We ran the study of doping limits (r2SCAN, against HSE06's band edges) on ordered AgIn0.5Al0.5Te2 in I-4, #82 and found that its n-type Fermi-level pinning position below the conduction band edge is 0.39 eV and its p-type pinning level E_pin − E_VBM is -0.09 eV.
When La2Ni3Zn in Fmmm is calculated with r²SCAN, the average volume per atom is 20.0 Å³ per atom.
When the (10-1) surface of Ca5P8 in C2/m is calculated with r²SCAN, the surface formation energy is 0.66 J m⁻².
We ran the study of doping limits (r2SCAN+rVV10, against HSE06's band edges) on chalcopyrite magnesium germanium diphosphide and found that its n-type Fermi-level pinning position below the conduction band edge is 0.16 eV and its p-type pinning level E_pin − E_VBM is 0.38 eV.
We ran r2SCAN+rVV10 on NaSn3As3 in Pmc21 and found that its net magnetic moment μ is 0.00 μB per atom.
When NaAuTe in P63/mmc is calculated with HSEsol, the theoretical energy band gap is 0.00 eV.
When CoRu3Sn intermetallic in Cm, #8 is calculated with r²SCAN, the modulus of rigidity (G) is 78 GPa and the Young's modulus of elasticity is 207 GPa.
We ran the Bethe-Salpeter equation (on r2SCAN's bands) on potassium magnesium sulfide (K2MgS2) in Ibam, #72 (gap: HSE06) and found that its BSE binding energy of the lowest singlet exciton is 0.584 eV, its energy offset ΔE of the lowest optically bright exciton from the lowest singlet state is 170 meV, its splitting between the lowest singlet and the first non-dark singlet is 170 meV, its total oscillator strength f_tot of the first bright exciton is 1.85 per nm³, its lowest bright exciton oscillator strength for optimally polarised light is 5.5 per nm³ and its ΔEST is 129.8 meV.
We ran r²SCAN on K2Ni2C12O12·2H2O in P21/c (remark: the magnetic order is undecided) and found that its largest atomic magnetic moment is 1.67 μB, its μ0M is 0.13 T and its lowest energy among non-FM spin configurations, referenced to FM is 0.0 meV per magnetic atom.
We ran r²SCAN on TiTaN in P3m1 and found that its γ (most stable face and termination, N-rich limit) is 2.99 J m⁻² and its work function of the most stable termination of the lowest-energy surface in the N-rich limit is 3.43 eV.
Measurements on In0.25Ga0.75N (alloy, P63mc) find a band gap of 2.55 eV (film, 105 nm, 295 K, optical transmission). When ordered In0.25Ga0.75N in Cm, #8 is calculated with HSE06, the theoretical minimum direct energy gap is 2.18 eV and the theoretical Eg^SOC is 2.18 eV.
When ScZrMnCo3 intermetallic in R3m, #160 is calculated with r²SCAN, the mass density is 7.15 g cm⁻³, the energy above the lowest-energy combination of other phases is 45 meV/atom, the energy of cohesion is 4.76 eV/atom and the electronic density of states at the Fermi level N(EF) is 0.68 per eV per atom.